DFT results

According to DFT (PBEsol), ordered Sc0.5Al0.25Ga0.25N (C2/m, no. 12) has a V/N of 10.0 Å³/atom. At the r2SCAN meta-GGA level, Ag1 Pt1 Y2 (Amm2, no. 38) shows a near-Fermi-level density of states (DOS, window half-width ≈ 0.2 eV) of 0.604 states/eV per atom, a mean carrier speed at the Fermi energy of 4.485 10⁵ m/s, a ħω_p (directional average) of 4.047 eV and a mean ρ_0 × λ over crystal directions of 16.49 10⁻¹⁶ Ω m². According to r2SCAN meta-GGA, C1 Hf4 N3 (P-3m1, no. 164) (fixed Nb4CN3 cell) has a near-Fermi-level density of states (DOS, window half-width ≈ 0.2 eV) of 0.253 states/eV per atom. According to r2SCAN meta-GGA, Cu1 Ge1 Sb1 Te1 (R3m, no. 160) (fixed CuGeAsTe cell) has a frequency of the lowest Γ-point optical mode (negative values denote imaginary frequencies) of 32.81 cm^-1. At the r2SCAN meta-GGA level, Ni2Te (Cmcm) (+1% biaxial strain in the (010) plane) shows a near-Fermi-level density of states (DOS, window half-width ≈ 0.2 eV) of 1.069 states/eV per atom. At the HSE06 hybrid DFT level, O4 Pt1 Sr2 (Cmmm, no. 65) (remark: doubtful: it includes the strain energy of another functional's geometry) shows an enthalpy of formation of -1.93 eV per atom. At the MS0 level, InZrCu4 (F-43m) shows a near-Fermi-level density of states (DOS, window half-width ≈ 0.2 eV) of 0.565 states/eV per atom. At the DFT (PBEsol) level, wurtzite cadmium monosulfide shows a frequency of the lowest Γ-point optical mode (negative values denote imaginary frequencies) of 44.08 cm^-1, a direction-averaged lattice contribution to the thermal conductivity at 300 K of 14.06 W/mK, a lattice contribution to the thermal conductivity normal to the c axis at 300 K of 13.85 W/mK, a κ_L along the c axis at 300 K of 14.47 W/mK and a mean κ_lat of the monoisotopic crystal at T = 300 K of 14.78 W/mK. In the lab, CdS (P63mc) shows a thermal conductivity of 15.9 W/(m K) (hexagonal, single crystal, 298 K), a thermal conductivity of 14 W/(m K) (greenockite, in the basal plane) and a thermal conductivity of 20 W/(m K) (along c, 300 K). According to HSE06+D3(BJ), Zr3S3Se2Te (R3) has a frequency of the lowest Γ-point optical mode (negative values denote imaginary frequencies) of 71.71 cm^-1. According to DFT (PBEsol), F6 Pt1 Sc1 (P-1, no. 2) has a frequency of the lowest Γ-point optical mode (negative values denote imaginary frequencies) of 91.16 cm^-1. At the MVS level, Al1 As1 P1 Sc1 (Cm, no. 8) shows an effective mass of electrons of 1.86 m_0. According to LAK, P1 Rh1 Sr1 (P-6m2, no. 187) has a near-Fermi-level density of states (DOS, window half-width ≈ 0.2 eV) of 0.875 states/eV per atom. At the DFT (PBEsol) level, Ruddlesden-Popper barium orthoplumbate (remark: doubtful: two programs disagree under PBEsol) shows an extraordinary minus ordinary refractive index of 0.032. According to DFT (PBEsol), MgO2 (Pa-3) has a frequency of the lowest Γ-point optical mode (negative values denote imaginary frequencies) of 217.3 cm^-1, a direction-averaged lattice contribution to the thermal conductivity at 300 K of 35.49 W/mK and a mean κ_lat of the monoisotopic crystal at T = 300 K of 37.48 W/mK. According to r2SCAN meta-GGA, B1 Ti1 Zn1 (P-3m1, no. 164) has a room-temperature resistivity of 37.4 μΩ·cm. At the r2SCAN meta-GGA level, ZrNb2N3 (R32) shows a phonon resistivity ρ_ph perpendicular to c at T = 300 K of 78.48 μΩ·cm, a ρ_ph(300 K) along c of 24.34 μΩ·cm, an electron-phonon coupling strength λ of 0.463 and an electronic mean free path ℓ at 300 K of 4.324 nm. At the DFT (PBEsol) level, RbICl2 (P63/mmc) shows an effective mass of electrons of 0.96 m_0. According to DFT (PBEsol), Ag2 Cu1 Mo1 (I4/mmm, no. 139) (fixed MoRh2Cu cell) has a near-Fermi-level density of states (DOS, window half-width ≈ 0.2 eV) of 0.874 states/eV per atom, a mean carrier speed at the Fermi energy of 2.466 10⁵ m/s, a ħω_p (directional average) of 3.504 eV, a basal-plane Drude plasma energy ħω_p of 3.591 eV, a c-axis Drude plasma frequency of 3.322 eV and a mean ρ_0 × λ over crystal directions of 12.25 10⁻¹⁶ Ω m². According to r2SCAN meta-GGA, Bi2 S1 Sn2 Te4 (Cm, no. 8) (remark: doubtful: the cell and its end members may not have kept one structure) has a ΔE_mix vs. Cm Sn2Bi2Te5 and Cm Sn2Bi2S5 of 28.37 meV/atom. At the DFT (PBEsol) level, AuNi2Zn (I-4m2) (remark: without LO-TO splitting) shows a highest Γ-point phonon frequency of 235 cm^-1. At the SevenNet-0 (machine-learned potential) level, cubic perovskite caesium lead chloride shows a V/N of 37.8 Å³/atom. Measurements on CsPbCl3 (Pm-3m) find a volume of 35.22 Å³/atom (diffraction). According to HSE06 hybrid DFT, Ag4 Cu1 Zn1 (C2/m, no. 12) has a near-Fermi-level density of states (DOS, window half-width ≈ 0.2 eV) of 0.233 states/eV per atom. At the r2SCAN meta-GGA level, Cl6 Cs1 Na2 Rh1 (R-3, no. 148) (6 GPa) shows a frequency of the lowest Γ-point optical mode (negative values denote imaginary frequencies) of 58.50 cm^-1. According to GFN1-xTB (tight binding), Nb7Pt (P4/mmm) has a single-crystal elastic constant C44 of 53.59 GPa, a Poisson's ratio (Hill) of 0.330, a polycrystalline longitudinal elastic wave velocity v_l of 4.146 km s⁻¹, a v_t (polycrystal) of 2.089 km s⁻¹ and a Debye temperature derived from elastic moduli of 264.6 K.